Simulation summary

Q: What does GGA-PBEsol give for rhombohedral LiAgSnNi3O8 (space group R3m)?
A: The calculated density is 5.967 g/cm3, the mean distance to the closest neighbouring atom is 1.945 Å, the lattice constant a is 5.844 Å, the lattice parameter c is 15.18 Å and the mean bond length between the Sn site and its 6 nearest neighbours is 2.096 Å.

Task: estimate the GGA-PBE result for cubic Fe7Co (space group Im-3m) (-3% uniaxial strain parallel to [110]).
Answer: calculated density 8.238 g/cm3, mean distance to the closest neighbouring atom 2.425 Å, shortest Fe–neighbor distance in the first coordination shell 2.425 Å, longest Fe–X distance (X = first-shell neighbor) 2.478 Å and average strain perpendicular to the loading direction 0.953 %

Task: estimate the GGA-PBEsol result for ZrTaWC3 (space group P-3m1) (P-3m1 order with 0% unlike pairs).
Answer: calculated density 12.16 g/cm3, mean distance to the closest neighbouring atom 2.221 Å, lattice constant a 3.165 Å and lattice parameter c 15.49 Å

Task: estimate the GGA-PBEsol result for cubic Ba2RuTaO6 (space group Fm-3m) (+1% uniaxial strain parallel to [001]).
Answer: calculated density 8.267 g/cm3, mean distance to the closest neighbouring atom 2.166 Å, shortest Ru–neighbor distance in the first coordination shell 2.027 Å, longest Ru–X distance (X = first-shell neighbor) 2.057 Å and average strain perpendicular to the loading direction -0.230 %

Q: What does GGA-PBE give for hexagonal LiHgC12 (space group P6/mmm)?
A: The calculated density is 3.008 g/cm3, the mean distance to the closest neighbouring atom is 1.705 Å and the lattice constant a is 4.297 Å.

Q: What does GGA-PBE give for orthorhombic ZrTiSe4 (space group Pmmn)?
A: The calculated density is 4.378 g/cm3, the mean distance to the closest neighbouring atom is 2.557 Å, the lattice constant a is 3.694 Å, the unit cell dimension b is 5.246 Å and the mean bond length between the Se site and its 2 nearest neighbours is 2.587 Å.

Q: What does GGA-PBEsol give for PtBi (space group Pm-3m)?
A: The calculated density is 16.09 g/cm3, the mean distance to the closest neighbouring atom is 3.003 Å, the lattice constant a is 3.468 Å and the minimum Pt–neighbor distance d_min is 3.003 Å.

Q: What does GGA-PBE give for cubic Ni3Au (space group Fm-3m)?
A: The calculated density is 12.13 g/cm3, the mean distance to the closest neighbouring atom is 2.550 Å, the lattice constant a is 5.889 Å and the mean bond length between the Au site and its 8 nearest neighbours is 2.550 Å.

Q: What does GGA-PBE give for tetragonal PdMnSb (space group I-4m2) (remark: not the ground state)?
A: The calculated density is 7.753 g/cm3, the mean distance to the closest neighbouring atom is 2.701 Å, the lattice constant a is 4.439 Å, the lattice parameter c is 6.155 Å and the mean bond length between the Pd site and its 8 nearest neighbours is 2.701 Å.

Q: What does GGA-PBE give for antiperovskite Fe3RhN (space group Pm-3m) (-0.5% biaxial strain in the (001) plane)?
A: The calculated density is 8.342 g/cm3, the mean distance to the closest neighbouring atom is 2.076 Å, the shortest Fe–neighbor distance in the first coordination shell is 1.914 Å, the longest Fe–X distance (X = first-shell neighbor) is 1.932 Å and the out-of-plane strain ε⊥ for the (001) orientation is 0.412 %.

Task: estimate the GGA-PBEsol result for Ca3FeN3 (space group P63/m).
Answer: calculated density 3.358 g/cm3, mean distance to the closest neighbouring atom 2.045 Å, lattice constant a 7.107 Å, lattice parameter c 4.931 Å and mean bond length between the Ca site and its 6 nearest neighbours 2.566 Å

Task: estimate the PBE+D3(BJ) result for trigonal AsSe (space group P-3m1).
Answer: calculated density 5.820 g/cm3, mean distance to the closest neighbouring atom 2.639 Å, lattice constant a 3.780 Å, lattice parameter c 21.29 Å and mean bond length between the As site and its 6 nearest neighbours 2.758 Å
In experiments on AsSe (monoclinic, P21/c), the density is 4.811 g/cm³.

Task: estimate the GGA-PBEsol result for monoclinic WHf5Cr2N8 (space group Cm) (remark: not the ground state).
Answer: calculated density 12.53 g/cm3, mean distance to the closest neighbouring atom 2.161 Å, lattice constant a 10.22 Å, unit cell dimension b 6.003 Å, lattice parameter c 5.581 Å and β (conventional cell) 90.29 degrees

Task: estimate the GGA-PBE result for tetragonal TiNbSe4 (space group P-4m2).
Answer: calculated density 5.782 g/cm3, mean distance to the closest neighbouring atom 2.602 Å, lattice constant a 4.483 Å, lattice parameter c 6.525 Å and mean bond length between the Se site and its 2 nearest neighbours 2.602 Å

Task: estimate the r²SCAN result for hexagonal TaRuC2 (space group P-6).
Answer: calculated density 11.29 g/cm3, mean distance to the closest neighbouring atom 2.095 Å, lattice constant a 5.251 Å, lattice parameter c 5.657 Å and mean bond length between the Ru site and its 6 nearest neighbours 2.135 Å

Task: estimate the GGA-PBEsol result for rock-salt LiCl (+1.6% uniaxial strain parallel to [001]).
Answer: calculated density 2.154 g/cm3, mean distance to the closest neighbouring atom 2.521 Å, shortest Cl–neighbor distance in the first coordination shell 2.521 Å, longest Cl–X distance (X = first-shell neighbor) 2.571 Å and average strain perpendicular to the loading direction -0.377 %
Experimentally, unstrained LiCl (rock salt, Fm-3m) has a density of 2.068 g/cm³ (295 K, X-ray density).

Task: estimate the GGA-PBE result for rhombohedral ZrSi4C5 (space group R3m).
Answer: calculated density 3.775 g/cm3, mean distance to the closest neighbouring atom 1.928 Å, lattice constant a 3.172 Å, lattice parameter c 39.93 Å and mean bond length between the Zr site and its 4 nearest neighbours 2.136 Å

Q: What does PBE+D3(BJ) give for monoclinic In3GaS4 (space group Cm)?
A: The calculated density is 4.509 g/cm3, the mean distance to the closest neighbouring atom is 2.456 Å, the lattice constant a is 16.09 Å, the unit cell dimension b is 3.797 Å, the lattice parameter c is 6.601 Å and the β (conventional cell) is 97.91 degrees.

Task: estimate the GGA-PBEsol result for TlCrTe2 (space group P4/mmm).
Answer: calculated density 8.293 g/cm3, mean distance to the closest neighbouring atom 3.232 Å, lattice constant a 5.520 Å, lattice parameter c 3.361 Å and mean bond length between the Cr site and its 10 nearest neighbours 3.258 Å

Q: What does GGA-PBEsol give for rutile SnO2 (space group P42/mnm) (started as Pnnm)?
A: The calculated density is 6.851 g/cm3, the mean distance to the closest neighbouring atom is 2.066 Å, the lattice constant a is 4.769 Å, the lattice parameter c is 3.212 Å and the minimum Sn–neighbor distance d_min is 2.066 Å.
Experiment gives it a density of 7 g/cm³ (288 to 298 K) and a = 4.737, c = 3.185 Å (tetragonal).

Task: estimate the GGA-PBEsol result for galena (PbS) (space group Fm-3m).
Answer: calculated density 7.733 g/cm3, mean distance to the closest neighbouring atom 2.951 Å, lattice constant a 5.901 Å and mean bond length between the Pb site and its 6 nearest neighbours 2.951 Å
As measured, it has a density of 7.6 g/cm³ (rock salt, 300 K) and a = 5.936 Å (galena).

Q: What does GGA-PBE give for InSb-I (+2% uniaxial strain parallel to [110])?
A: The calculated density is 5.329 g/cm3, the mean distance to the closest neighbouring atom is 2.875 Å, the shortest Sb–neighbor distance in the first coordination shell is 2.875 Å, the longest Sb–X distance (X = first-shell neighbor) is 2.891 Å and the average strain perpendicular to the loading direction is -0.532 %.
Measurements on unstrained InSb (cubic, F-43m) find a density of 5.775 g/cm³ (300 K).

Q: What does rev-vdW-DF2 give for tetragonal FeTe (space group P4/nmm)?
A: The calculated density is 7.208 g/cm3, the mean distance to the closest neighbouring atom is 2.566 Å, the lattice constant a is 3.620 Å, the lattice parameter c is 6.451 Å and the mean bond length between the Te site and its 4 nearest neighbours is 2.573 Å.
Measurements on FeTe (P4/nmm) find a density of 6.8 g/cm³ (tetragonal, 298 K) and a = 3.82, c = 6.28 Å (tetragonal PbO-type, 300 K, powder XRD).

Q: What does rev-vdW-DF2 give for orthorhombic InB2N3 (space group Amm2)?
A: The calculated density is 4.578 g/cm3, the mean distance to the closest neighbouring atom is 1.535 Å, the lattice constant a is 6.098 Å, the unit cell dimension b is 2.735 Å, the lattice parameter c is 15.52 Å and the mean bond length between the In site and its 3 nearest neighbours is 2.023 Å.

Q: What does GGA-PBE give for InSbSeTe2 (space group Imm2)?
A: The calculated density is 6.337 g/cm3, the mean distance to the closest neighbouring atom is 3.044 Å, the lattice constant a is 4.383 Å, the unit cell dimension b is 6.109 Å, the lattice parameter c is 22.34 Å and the mean bond length between the In site and its 6 nearest neighbours is 3.107 Å.

Task: estimate the rev-vdW-DF2 result for SbTe2 (space group P-3m1).
Answer: calculated density 6.604 g/cm3, mean distance to the closest neighbouring atom 3.080 Å, lattice constant a 4.245 Å, lattice parameter c 6.074 Å and mean bond length between the Sb site and its 6 nearest neighbours 3.080 Å

Task: estimate the GGA-PBEsol result for dhcp Al (space group P63/mmc).
Answer: calculated density 2.757 g/cm3, mean distance to the closest neighbouring atom 2.837 Å, lattice constant a 2.837 Å, lattice parameter c 9.328 Å and mean bond length between the Al site and its 12 nearest neighbours 2.843 Å
Experimentally, Al (cubic, Fm-3m) has a density of 2.7 g/cm³ (293 K).

Q: What does rev-vdW-DF2 give for Co2PCl (space group R3m)?
A: The calculated density is 4.624 g/cm3, the mean distance to the closest neighbouring atom is 2.203 Å, the lattice constant a is 3.422 Å, the lattice parameter c is 19.58 Å and the average distance from the Co site to its first coordination shell is 2.227 Å.

Task: estimate the LDA result for PtTe2 (space group Fd-3m).
Answer: calculated density 9.023 g/cm3, mean distance to the closest neighbouring atom 2.657 Å, lattice constant a 10.99 Å and mean bond length between the Pt site and its 6 nearest neighbours 2.657 Å
When PtTe2 (moncheite, P-3m1) is measured, the density is 10.16 g/cm³.

Q: What does rev-vdW-DF2 give for trigonal WHfS3Te (space group P3m1)?
A: The calculated density is 7.702 g/cm3, the mean distance to the closest neighbouring atom is 2.543 Å, the lattice constant a is 3.343 Å, the lattice parameter c is 13.05 Å and the mean bond length between the Hf site and its 6 nearest neighbours is 2.705 Å.

Task: estimate the GGA-PBEsol result for tetragonal ZrTaNb2N4 (space group P4/mmm).
Answer: calculated density 9.876 g/cm3, mean distance to the closest neighbouring atom 2.189 Å, lattice constant a 3.129 Å, lattice parameter c 8.827 Å and mean bond length between the Zr site and its 6 nearest neighbours 2.223 Å

Q: What does r2SCAN+D3(BJ) give for tetragonal MgTiS3 (space group P4mm)?
A: The calculated density is 2.287 g/cm3, the mean distance to the closest neighbouring atom is 2.316 Å, the lattice constant a is 4.687 Å, the lattice parameter c is 5.565 Å and the average distance from the S site to its first coordination shell is 2.421 Å.